Simulation summary

formula & symmetry & system & functional & remark & result & measured \\
\hline
rock salt ScN & - & uniaxial strain ε = +1.2% along [110] & PET-MAD-S 1.6 (machine-learned potential) & - & volume 11 Å³ per atom & unstrained ScN (Fm-3m): volume = 10.94 Å³/atom (diffraction) \\
tetragonal Pb$_{2}$LuSbO$_{6}$ & P4/mmm, tetragonal & - & GGA-PBEsol & - & formation energy -1.8 eV per atom & - \\
cubic intermetallic NbMnCoGa & F$\bar{4}$3m, cubic & - & SevenNet-l3i5 (machine-learned potential) & - & lowest optical phonon at the zone centre (negative if imaginary) 40.64 cm⁻¹ & - \\
monoclinic hafnium zirconium titanium oxide (HfZrTi$_{2}$O$_{8}$) & P2, monoclinic & - & r²SCAN & - & formation energy -3.5 eV per atom & - \\
Pb7C4Ge3 & R3m & at 3 GPa & r²SCAN & - & calculated band gap 0.0 eV & - \\
GeSi3O8 & C2 & +2% biaxial strain in the (001) plane, other dimensions held & RPBE & - & mean electron effective mass 1.01 electron masses & - \\
hexagonal Ni$_{3}$Pd$_{3}$GeSi$_{2}$ & P$\bar{6}$, hexagonal & - & revTPSS & - & volume 13 Å³ per atom & - \\
trigonal SnMoS$_{2}$Se$_{2}$ & P3m1, trigonal & - & rev-vdW-DF2 & - & calculated band gap 0.0 eV & - \\
3R-InCuO$_{2}$ & - & under biaxial strain of +1.6% in the (11$\bar{2}$0) plane & GGA-PBEsol & without LO-TO splitting & highest zone-center phonon frequency 628 cm⁻¹ & unstrained InCuO2 (3-layer polytype, R-3m): highest zone-centre phonon = 678 cm⁻¹ (powder, Raman) \\
rhombohedral manganese iron silicide (Mn$_{3}$FeSi$_{4}$) & R3, rhombohedral & +3% shear, axes [1$\bar{1}$00] and [11$\bar{2}$0] & PET-OMat-S (machine-learned potential) & - & energy relative to the unstrained cell 4.162 meV/atom; shear stress 3.941 GPa & - \\
tetragonal barium strontium lead oxide (BaSrPb$_{2}$O$_{6}$) & P4/mmm, tetragonal & - & LDA & - & formation energy -2.0 eV per atom & - \\
reidite-type HfSiO$_{4}$ & - & - & GGA-PBE & - & formation energy -3.1 eV per atom & HfSiO4 (I41/amd): formation enthalpy = -2050 kJ/mol (powder, 298 K, drop solution calorimetry) \\
tetragonal CsO$_{2}$ & - & under biaxial strain of -2% in the (001) plane & GGA-PBEsol & - & density of states within about 0.2 eV of the Fermi level 2.162 states/eV per atom; mean Fermi velocity 1.055 10⁵ m/s; energy relative to the unstrained cell 3.513 meV/atom; mean in-plane stress, positive in tension -1.300 GPa & - \\
orthorhombic In$_{5}$P$_{4}$As & Imm2, orthorhombic & uniaxial [010] strain of +3%, laterally clamped & GGA-PBE & - & mean distance to the nearest neighbour 2.611 Å; shortest distance from P to its first shell of neighbours 2.602 Å; longest distance from P to its first shell of neighbours 2.624 Å & - \\
fresnoite (TiBa$_{2}$Si$_{2}$O$_{8}$) & - & under biaxial strain of +1.5% in the (001) plane & rigid-ion Morse (force field) & - & volume 15 Å³ per atom & unstrained TiBa2Si2O8 (P4bm): volume = 16.17 Å³/atom (diffraction) \\
monoclinic tungsten ruthenium oxide (WRu$_{3}$O$_{8}$) & P2/m, monoclinic & under biaxial strain of +4.5% in the (001) plane & r²SCAN & doubtful: the average over energy may be far from the value at the Fermi level itself, and can even change the other way & density of states within about 0.4 eV of the Fermi level 0.573 states/eV per atom & - \\